{"formula": "ScGeBiTe4", "case": "freestanding sheet", "xc": "HSE06", "cell length a [Å]": 4.251, "⟨d_NN⟩ [Å]": 2.952, "z_max − z_min of the atomic positions [Å]": 10.63, "d_min(Sc–first shell) [Å]": 2.850, "longest Sc–neighbour distance in the first coordination sphere [Å]": 3.097}
{"formula": "Fe10V2Y", "sg": "Immm", "xc": "GGA-PBE", "cell length a [Å]": 4.676, "lattice parameter b [Å]": 8.422, "cell parameter along the c axis [Å]": 8.500}
{"formula": "BaCrO4", "sg": "I41/a", "case": "at 2.5 GPa", "xc": "HSE06", "cell length a [Å]": 5.279, "cell parameter along the c axis [Å]": 13.06, "D_calc [g/cm3]": 4.623, "⟨d_NN⟩ [Å]": 1.814, "d_min(Ba–first shell) [Å]": 2.742, "longest Ba–neighbour distance in the first coordination sphere [Å]": 2.768, "lab value": "BaCrO4 (orthorhombic, barite type, Pnma) at ambient pressure: density 4.498 g/cm³"}
{"formula": "CoHfGe", "sg": "Pnma", "xc": "r²SCAN", "cell length a [Å]": 6.445, "lattice parameter b [Å]": 3.888, "cell parameter along the c axis [Å]": 7.125, "D_calc [g/cm3]": 11.53, "⟨d_NN⟩ [Å]": 2.488, "d_min(Co–first shell) [Å]": 2.374}
{"formula": "Ir3MnO8", "sg": "R-3m", "case": "uniaxially strained by +1% along [11-20]", "xc": "rev-vdW-DF2", "cell length a [Å]": 6.171, "cell parameter along the c axis [Å]": 12.72, "D_calc [g/cm3]": 8.959, "⟨d_NN⟩ [Å]": 1.980, "d_min(Ir–first shell) [Å]": 2.005, "longest Ir–neighbour distance in the first coordination sphere [Å]": 2.031}
{"formula": "C6H3I2NSe3", "sg": "P-1", "case": "uniaxially strained by +1.5% along [010]", "xc": "r2SCAN+D3(BJ)", "cell length a [Å]": 7.232, "lattice parameter b [Å]": 8.232, "cell parameter along the c axis [Å]": 10.00, "D_calc [g/cm3]": 3.504, "⟨d_NN⟩ [Å]": 1.484, "d_min(I–first shell) [Å]": 2.106}
{"formula": "Co4PtNi3", "sg": "C2/m", "xc": "GGA-PBEsol", "cell length a [Å]": 16.86, "lattice parameter b [Å]": 2.537, "cell parameter along the c axis [Å]": 4.303, "D_calc [g/cm3]": 11.32, "⟨d_NN⟩ [Å]": 2.458, "β angle of the conventional unit cell [°]": 104.8}
{"formula": "Sn2Pb2GeSTe4", "sg": "Imm2", "case": "-0.5% biaxial strain in the (001) plane", "xc": "r²SCAN", "cell length a [Å]": 4.409, "lattice parameter b [Å]": 21.97, "cell parameter along the c axis [Å]": 6.477, "D_calc [g/cm3]": 6.706, "⟨d_NN⟩ [Å]": 2.890, "d_min(Te–first shell) [Å]": 3.004}
{"formula": "Pd3PtP", "sg": "C2/m", "case": "+2% isotropic strain within the (001) plane", "xc": "r²SCAN", "cell length a [Å]": 7.963, "lattice parameter b [Å]": 8.026, "cell parameter along the c axis [Å]": 5.250, "D_calc [g/cm3]": 11.68, "ε_zz (z normal to the (001) plane) [%]": -1.596}
{"formula": "3R-InAgO2", "xc": "GGA-PBEsol", "cell length a [Å]": 3.286, "cell parameter along the c axis [Å]": 18.82, "D_calc [g/cm3]": 7.213, "⟨d_NN⟩ [Å]": 2.090, "lab value": "a = 3.277, c = 18.878 Å (diffraction)"}
{"formula": "Pd6FeMg", "sg": "P4/mmm", "case": "+1% isotropic strain within the (001) plane", "xc": "GGA-PBEsol", "cell length a [Å]": 3.904, "cell parameter along the c axis [Å]": 7.602, "D_calc [g/cm3]": 10.30, "⟨d_NN⟩ [Å]": 2.699, "d_min(Pd–first shell) [Å]": 2.679, "longest Pd–neighbour distance in the first coordination sphere [Å]": 2.771}
{"formula": "CdPrCsSe3", "sg": "Cmcm", "case": "-2% isotropic strain within the (001) plane", "xc": "GGA-PBEsol", "cell length a [Å]": 4.249, "lattice parameter b [Å]": 15.46, "cell parameter along the c axis [Å]": 11.28, "D_calc [g/cm3]": 5.587, "⟨d_NN⟩ [Å]": 2.813, "d_min(Se–first shell) [Å]": 2.592, "lab value": "CdPrCsSe3 (Cmcm): a = 4.356, b = 15.747, c = 11.348 Å (153 K, diffraction, on the paper's own axes); unstrained CdPrCsSe3 (orthorhombic, Cmcm): density 5.318 g/cm³ (153 K, calculated from X-ray cell)"}